Computed values

PBE+D3 gives CeSn$_3$ (Pm$\bar{3}$m) a formation energy per atom of -0.58 eV atom⁻¹. Experimentally, it has a formation enthalpy of -234 kJ/mol (give or take 0.021, by direct calorimetry). GGA-PBEsol predicts that Th$_3$Si$_2$ (P4/mbm) has a formation energy per atom of -0.68 eV atom⁻¹. Experimentally, it has a formation enthalpy of -284.9 kJ/mol (tetragonal, 298 K). HSE predicts that MgCr$_2$O$_4$ (magnesium chromite) (Cmcm) has an average volume per atom of 9.3 Å^3/atom. As measured, MgCr2O4 (Fd-3m) has a volume of 10.33 Å³/atom (diffraction). revPBE predicts that α-manganese arsenide has an average volume per atom of 16.7 Å^3/atom. As measured, MnAs (Pnma) has a volume of 16.73 Å³/atom (diffraction). BLYP gives LaVO$_4$ (lanthanum vanadate) (P2$_1$/c) (remark: the highest polar mode's) a zone-centre transverse optical phonon frequency of 834 cm-1. HSE predicts that hexagonal perovskite Ba$_5$Ta$_4$O$_{15}$ has a calculated minimum vertical gap between the valence and conduction bands of 4.66 eV. HSEsol predicts that CaTiSiO$_5$ (calcium titanium silicate) (C2/c) has a formation energy per atom of -3.27 eV atom⁻¹. In the lab, CaTiSiO5 (P21/c) shows a formation enthalpy of -2602.2 kJ/mol (298 K). BEEF-vdW predicts that wulfenite (lead molybdate) has an average volume per atom of 15.9 Å^3/atom. When PbMoO4 (I41/a) is measured, the volume is 14.90 Å³/atom (diffraction). rVV10 gives orthorhombic beryllium silicon nitride a bulk modulus B of 216 GPa. revTPSS predicts that TiFe (Pm-3m) has a cell parameter a of 2.923 Å. When it is measured, a = 2.978 Å (B2 (CsCl type), composition approximately 50 at.% Fe). HSE gives C15b ZrNi$_5$ a cell parameter a of 6.686 Å. In experiments on it, a = 6.702 Å (C15b). BLYP gives C-type gadolinium oxide a cell parameter a of 10.966 Å. Measurements on Gd2O3 (Ia-3) find a = 10.817 Å (bixbyite).